DFT results

Calculations on sodium chloride (NaCl) (space group I4/mmm) with PET-OMat-S (machine-learned potential) yield a volume of 23.1 Å³ per atom. In the lab, NaCl (Fm-3m) shows a volume of 22.43 Å³/atom (diffraction). Calculations on barium carbonate (BaCO3) (space group Pnma) with PBE+D3(BJ) yield a volume of 15.8 Å³ per atom. Experiment gives BaCO3 (Pnma) a volume of 15.19 Å³/atom (diffraction). Calculations on ZnCd2Sn3O6 (space group Cm) with SevenNet-l3i5+D3(BJ) (machine-learned potential) yield a volume of 18.1 Å³ per atom. With DFT (r2SCAN), we obtain for chalcostibite CuSbS2 (space group Pnma) a volume of 21.0 Å³ per atom. In experiments on it, the volume is 20.70 Å³/atom (diffraction). Calculations on Sc5Ga3O12 (space group R3) with MACE-MPA-0 (machine-learned potential) yield a volume of 11.2 Å³ per atom. Calculations on spinel cadmium indate with MACE-MPA-0+D3(BJ) (machine-learned potential) yield a volume of 14.2 Å³ per atom. Experiment gives it a volume of 13.75 Å³/atom (diffraction). Calculations on SrCaH4 (space group Pmc21) with DFT (PBEsol) yield a volume of 12.8 Å³ per atom. With GFN1-xTB (tight binding), we obtain for PbSi5C6 (space group Cm) a volume of 12.1 Å³ per atom. Calculations on Hg2Cd2Se2TeS (space group Cmm2) with MACE-MPA-0+D3(BJ) (machine-learned potential) yield a volume of 29.7 Å³ per atom. Calculations on zinc-blende SiGe (space group F-43m) with revPBE yield a volume of 22.8 Å³ per atom. With r²SCAN+D3(BJ), we obtain for SnSSe (space group Pm) a volume of 24.7 Å³ per atom. With MACE-MPA-0 (machine-learned potential), we obtain for AlBNP (space group P3m1) a volume of 11.7 Å³ per atom.